* WTaO₄ (space group #113), lattice parameters set to WIrO₄ values: r²SCAN computed E_gap 0.00 eV
* HfZrTi₂N₄ (space group #67): PW91 computed E_gap 0.00 eV
* CdZnGa4O8 (space group F-43m), at 10 GPa: GGA-PBEsol cell parameter a 8.362 Å, ρ_calc 6.641 g/cc, nearest-neighbor distance averaged over all atoms 1.970 Å, minimum first-shell coordination distance d_min of O 1.956 Å, maximum first-shell bond length around oxygen 2.063 Å, dilatation ΔV/V -4.886 %
* PbBiSbTe₄ (space group #119), under 3 GPa: TPSS computed E_gap 0.00 eV
* ordered AlP₀.₇₅As₀.₂₅ (space group #38): PET-OMat-S (machine-learned potential) (remark: without LO-TO splitting) ω_max(Γ) 418 cm^-1
* In₂Al₅P₂As₅ (space group #160): PET-MAD-S 1.6 (machine-learned potential) average volume per atom 23.7 A^3/atom
* h-ScN (space group #194): PET-OMat-S (machine-learned potential) bulk modulus B0 153 GPa; vs measured: ScN (Fm-3m): bulk modulus = 221 GPa (powder, synchrotron XRD in a diamond anvil cell to 53.9 GPa)
* ordered Hf₀.₅Zr₀.₅Se₂ (space group #11), -2% [100] uniaxial strain: r²SCAN strain-induced change in total energy 2.498 meV/atom, uniaxial stress (+ tensile, − compressive) -1.671 GPa
* ordered Sc₀.₇₅Al₀.₂₅N (space group #139), -0.5% biaxial strain parallel to (001): r²SCAN strain-induced change in total energy 0.860 meV/atom, mean in-plane stress σ∥ (positive = tensile) -2.268 GPa
* wurtzite AlN (space group P63mc): AM05 average volume per atom 10.5 A^3/atom; vs measured: volume = 10.43 Å³/atom (diffraction)
* HfZrSe₃Te (space group #156): rev-vdW-DF2 density of electronic states g(E) within roughly 0.2 eV on either side of the Fermi level 0.201 states/eV per atom
* ZrZn (space group #221): PET-OMat-S (machine-learned potential) average volume per atom 18.6 A^3/atom; vs measured: volume = 18.56 Å³/atom (diffraction)
* rock-salt GeSe (space group #225): GGA-PBE ρ_calc 5.542 g/cc, nearest-neighbor distance averaged over all atoms 2.832 Å, cell parameter a 5.664 Å, avg. NN distance at the Ge site (6 neighbors) 2.832 Å; vs measured: a = 5.73 Å (high-temperature cubic B1); GeSe (Pnma): density = 5.6 g/cm³
* Pb₂SnTiO₆ (space group #123): HSE computed E_gap 3.06 eV
* ordered HgS₀.₂Se₀.₈ (space group #160), +1% [0001] uniaxial strain: GGA-PBE average volume per atom 30.4 A^3/atom
* NbWS₃Se, atomically thin sheet: GFN1-xTB (tight binding) density of electronic states g(E) within roughly 0.2 eV on either side of the Fermi level 0.750 states/eV per atom
* MgPr3Ni14 (space group R3m): GGA-PBE E_f -0.28 eV atom⁻¹
* hexagonal ZnS, -3% [11̄00] uniaxial strain: GLLB-SC computed E_gap 3.43 eV; vs measured: unstrained ZnS (2H, P63mc): band gap = 3.91 eV (2 K, gap at Gamma)
* zinc-blende AlAs (space group F-43m), -1.5% biaxial strain in the (110) plane: GGA-PBEsol strain-induced change in total energy 4.885 meV/atom, mean in-plane stress σ∥ (positive = tensile) -2.251 GPa
* Cs₂AgScCl₆ (space group #123): PET-MAD-S 1.6 (machine-learned potential) GH 12.61 GPa, polycrystalline Young's modulus (Hill) 31.87 GPa, c11 59.15 GPa, c12 18.47 GPa, c13 9.52 GPa, c33 26.94 GPa
* Zn₃SeTe₂ (space group #164): GGA-PBEsol ρ_calc 6.944 g/cc, nearest-neighbor distance averaged over all atoms 2.734 Å, cell parameter a 3.879 Å, unit-cell parameter c 9.732 Å, avg. NN distance at the Zn site (6 neighbors) 2.767 Å
* 1T-TiSe₂: LDA (remark: without LO-TO splitting) ω_max(Γ) 315 cm^-1
* wurtzite CdTe: GGA-PBEsol average volume per atom 33.9 A^3/atom; vs measured: CdTe (F-43m): volume = 34.01 Å³/atom (diffraction)
* NbCu (space group #166): GGA-PBEsol average volume per atom 14.9 A^3/atom